compound	space group	experiment	theory	result
Ce$_{15}$B$_8$N$_{25}$	R$\bar{3}$c, no. 167	volume 13.38 Å³/atom (diffraction)	revPBE+D3	V/N 12.2 Å^3/atom
rock-salt YbSe	Fm$\bar{3}$m, no. 225	volume 22.67 Å³/atom (diffraction)	vdW-DF-cx	V/N 23.8 Å^3/atom
ScAu$_2$	I4/mmm, no. 139	a = 3.508, c = 8.725 Å (MoSi2 type)	revPBE	unit-cell edge length a 3.594 angstrom; unit-cell parameter c 8.876 angstrom
SrO$_2$	I4/mmm, no. 139	formation enthalpy -633.4 kJ/mol, or -2.188 eV/atom (298 K)	r2SCAN	enthalpy of formation -2.10 eV atom⁻¹